Simulation summary

When Ba2ZrPbO6 in Fm-3m is calculated with MS0, the volume is 15.4 Å³/atom.
When AgCd2InSe4 in #121 is calculated with PET-MAD-S 1.6 (machine-learned potential), the volume is 28.4 Å³/atom.
When Ti3Cu4 in I4/mmm (+1% uniaxial strain along [001]) is calculated with MACE-MPA-0 (machine-learned potential), the volume is 14.1 Å³/atom. Experimentally, unstrained Ti3Cu4 (I4/mmm) has a volume of 13.86 Å³/atom (diffraction).
We ran r2SCAN on Mg2ZnO3 in I4/mmm (+2.4% uniaxial strain along [110]) and found that its volume is 9.5 Å³/atom.
When CaLaAsS in #160 is calculated with HISS, the volume is 26.9 Å³/atom.
When NbNi2Ga in #123 is calculated with SCAN, the volume is 12.8 Å³/atom.
When Ag2GeTe3 in Imm2 is calculated with PBEsol, the volume is 30.3 Å³/atom.
We ran HSEsol+SOC on V4TiC4 in I4/m and found that its volume is 9.7 Å³/atom.
We ran LDA on potassium tungstate (K2WO4) in #227 and found that its volume is 16.4 Å³/atom. When K2WO4 (C2/m) is measured, the volume is 18.36 Å³/atom (diffraction).
When LiAu2Si in #225 is calculated with r2SCAN-L, the volume is 15.6 Å³/atom.
We ran PET-OMat-S (machine-learned potential) on Sr2ZnAs2 in #156 and found that its volume is 30.1 Å³/atom.
We ran HSE06 on BiGaF6 in #148 ((11-20) in-plane biaxial strain of -0.5%) and found that its volume is 16.3 Å³/atom.